8H-ZnS (P63mc), +1.5% uniaxial strain along [0001]
functional: r2SCAN
remark: without LO-TO splitting
highest zone-center phonon frequency: 337 cm⁻¹
measured: unstrained ZnS (F-43m): highest zone-centre phonon 277 cm⁻¹ (Raman scattering at room temperature)

Sr2ZrHfO6 (I4/m), -3% biaxial strain in the (110) plane
functional: PBE
calculated band gap: 4.00 eV

NbTaAl₂O₈ (Pnc2), (100) plane strained biaxially by +1.5%
functional: r2SCAN
hole mass (harmonic mean over directions): 1.485 m_e
energy relative to the unstrained cell: 5.826 meV/atom
mean in-plane stress, positive in tension: 6.386 GPa

CoMnF₂Cl₂ (Cmmm)
functional: PBE
volume: 16.4 Å³ per atom